Computed values

GGA-PBEsol predicts that AlAs ([001], [110] shear strain component = +3%) (remark: without LO-TO splitting) has a highest optical phonon frequency at Γ of 356 1/cm. As measured, unstrained AlAs (zinc blende, F-43m) has a highest zone-centre phonon of 363 cm⁻¹ (Raman). MACE-MPA-0 (machine-learned potential) predicts that Ta6As5P in P-62m has an elastic stiffness coefficient c44 of 159.9 GPa, an isotropic Poisson ratio (VRH) of 0.270, a longitudinal sound speed in the polycrystalline material of 5.568 km/s, a shear sound speed (polycrystalline) of 3.123 km/s and a Debye temperature Θ_D from the average sound velocity of 402.6 K. HSE gives NbCoSi2 in P4/nmm an E_form of -0.5 eV atom⁻¹. GGA-PBEsol predicts that Zn5Se2Te3 in R3m (remark: doubtful) has a static relative permittivity of 11. PET-OMat-S+D3(BJ) (machine-learned potential) predicts that In2Ga3AsBi4 in R3m has a lowest optical-branch frequency at the BZ center (negative for an imaginary mode) of 15.51 1/cm. HSEsol predicts that Cr3C in Immm has a density of states within about 0.2 eV of the Fermi energy of 0.577 states/eV per atom and a mean Fermi speed of 4.508 10⁵ m/s. SOGGA gives Zn4Au2Pt3Rh3 in I4/mmm an E_form of -0.3 eV atom⁻¹. HSE predicts that Li2S in Pnma (-1.5% biaxial strain in the (100) plane) has a calculated direct gap E_g,dir of 5.149 eV. LDA gives wurtzite MgSe in P63mc ((10-10) in-plane biaxial strain of +2.4%, no out-of-plane cell relaxation) a strain energy per atom of 9.982 meV/atom and an average in-plane stress (tensile positive) of 2.469 GPa. GGA-PBEsol gives GeTe2 in P-3m1 a density of states within about 0.2 eV of the Fermi energy of 0.561 states/eV per atom and a mean Fermi speed of 10.91 10⁵ m/s. GGA-PBEsol predicts that InCuTiMg in P4mm has a ρ_0λ averaged over transport directions of 14.07 10⁻¹⁶ Ω m², an ab-plane ρ × λ of 13.30 10⁻¹⁶ Ω m², a ρλ figure of merit for c-axis transport of 15.93 10⁻¹⁶ Ω m², an isotropic Poisson ratio (VRH) of 0.280, a longitudinal sound speed in the polycrystalline material of 4.795 km/s and a shear sound speed (polycrystalline) of 2.650 km/s. GGA-PBEsol gives AgZnSc2 in Fm-3m a density of states within about 0.2 eV of the Fermi energy of 0.898 states/eV per atom, a mean Fermi speed of 3.694 10⁵ m/s, a polarization-averaged intraband plasma energy of 4.756 eV and a ρ_0λ averaged over transport directions of 10.08 10⁻¹⁶ Ω m². r²SCAN+rVV10 predicts that In3Ga5Sb8 in P3m1 has a mean atomic volume of 31 Å³ per atom. MACE-MPA-0 (machine-learned potential) gives Al3GdLa2Te6 in P1 an E_form of -1.0 eV atom⁻¹. BLYP predicts that B1 TiC has a density of states within about 0.4 eV of the Fermi energy of 0.161 states/eV per atom. GGA-PBEsol gives zinc blende CuO (under uniaxial strain of +2.4% in the [110] direction, other dimensions fixed) a lowest optical-branch frequency at the BZ center (negative for an imaginary mode) of 299.1 1/cm.